When tetragonal Ba1 Cu1 Fe1 O5 Y1 (P4mm) (under uniaxial strain of +2% in the [001] direction) is calculated with DFT (r2SCAN) (remark: not the ground state), the average DOS within approximately ±0.2 eV of the Fermi level is 0.108 states/eV per atom, the spin polarization near the Fermi level is 33.95 %, the largest local magnetic moment (spin contribution) is 3.797 μ_B, the E_strained − E_unstrained is 1.235 meV/atom and the uniaxial stress (+ tensile, − compressive) is 1.478 GPa.

We ran DFT (r2SCAN) on Hf2WAl3 (R-3m) (-1.5% uniaxial strain along [0001]) (remark: without LO-TO splitting) and found that its top zone-centre optical mode is 491 cm-1.

When orthorhombic Hg1 O4 S1 (Pmn21) is calculated with r²SCANh, the calculated E_g (direct) is 3.338 eV.

As measured, GeSe (Pnma) has a volume of 22.91 Å³/atom (diffraction). We ran DFT (LDA) on rock-salt GeSe (Fm-3m) and found that its volume is 21 A^3/atom.

Experiment gives unstrained Si (diamond cubic, Fd-3m) a highest zone-centre phonon of 520 cm⁻¹ (single crystal, micro-Raman). When open-framework Si (Si24) (Cmcm) (+0.5% biaxial strain in the (010) plane) is calculated with GFN1-xTB (tight binding) (remark: without LO-TO splitting), the top zone-centre optical mode is 472 cm-1.

When cubic Ge2 Ir1 (Fm-3m) is calculated with hybrid DFT (HSE06), the calculated energy gap is 0.0 eV.

We ran HISS on tetragonal Al1 Cu1 Rh2 (P4/mmm) (remark: without LO-TO splitting) and found that its top zone-centre optical mode is 306 cm-1.

We ran DFT (PBEsol) on tetragonal C2 Ga4 S1 Se1 (I-4) and found that its conduction-band effective mass is 0.30 m₀.

We ran DFT (LDA) on Pt2NiZn (Cmmm) and found that its average DOS within approximately ±0.2 eV of the Fermi level is 0.938 states/eV per atom and its average v_F is 3.526 10⁵ m/s.

We ran DFT (PBEsol) on chalcopyrite CuInS2 (+3% biaxial strain in (001), no Poisson relaxation) and found that its wavenumber of the lowest-lying optical phonon at the Brillouin zone centre (negative if imaginary) is 74.96 cm-1.

When triclinic Cd2 Mg4 Se1 Te5 (P1) is calculated with DFT (LDA), the conduction-band effective mass is 0.15 m₀.

We ran optB86b-vdW on rhombohedral Pb4 S1 Se2 Te1 (R3m) (biaxial ε_∥ = -1.5%, (11-20) plane) and found that its calculated energy gap is 0.3 eV.

When tetragonal S2 Te1 Zn3 (I-4m2) is calculated with DFT (LDA) (remark: doubtful), the direction-averaged hole mass m_h (harmonic mean) is 0.249 m₀.

When tetragonal Br1 Cs2 I1 O8 (I-4m2) (biaxial ε_∥ = +1.5%, (001) plane) is calculated with r²SCAN+D3(BJ)-ATM (remark: without LO-TO splitting), the top zone-centre optical mode is 891 cm-1.

When monoclinic Li2 Na2 S1 Se3 Zn2 (Cm) is calculated with DFT (r2SCAN), the mean electronic dielectric constant ε_∞ is 4.832 and the n_∞ (orientational average) is 2.198.

When rhombohedral Au1 Ir2 Sc4 (R-3m) is calculated with DFT (r2SCAN), the phonon contribution to the basal-plane electrical resistivity at room temperature is 17.66 μΩ-cm, the phonon-limited electrical resistivity ρ_c at room temperature is 19.45 μΩ-cm, the e-ph coupling constant is 0.221 and the electronic MFP λ_e (T = 300 K) is 9.856 nm.

We ran hybrid DFT (HSE06) on cubic Co1 Cu7 (Fm-3m) (constrained to the Rh7Co lattice) and found that its magnetization M is 0.3 Bohr magnetons per atom.

When tetragonal Se2 V3 (I4/mmm) is calculated with DFT (r2SCAN), the average DOS within approximately ±0.4 eV of the Fermi level is 0.750 states/eV per atom.

When orthorhombic Al2 Co6 In1 Zr3 (Immm) is calculated with DFT (LDA) (remark: doubtful: it includes the strain energy of another functional's geometry), the formation energy per atom is -0.5 eV atom⁻¹.

We ran r²SCAN+rVV10 on Ba2NiPdO6 (P-3m1) (remark: doubtful) and found that its direction-averaged hole mass m_h (harmonic mean) is 2.162 m₀.

We ran DFT (r2SCAN) on CaLaSbTe (R3m) and found that its formation energy per atom is -1.7 eV atom⁻¹.

We ran DFT (PBEsol) on tetragonal ordered MgS0.2Se0.8 (I4/mmm) (+1.5% biaxial strain in (001), no Poisson relaxation) and found that its calculated energy gap is 1.8 eV.

We ran DFT (r2SCAN) on orthorhombic Co6 Sc3 Ti1 Zr2 (Cmmm) (biaxial ε_∥ = +1.2%, (001) plane) (remark: doubtful) and found that its cell parameter a is 4.489 Å, its unit-cell parameter b is 13.47 Å, its cell parameter along the c axis is 6.274 Å, its D_calc is 6.291 g cm⁻³, its mean nearest-neighbour distance is 2.685 Å and its shortest Ti–neighbor distance in the first coordination shell is 2.655 Å.

We ran DFT (PBEsol) on Ba2Sb2O7 (Imma) and found that its formation energy per atom is -2.1 eV atom⁻¹.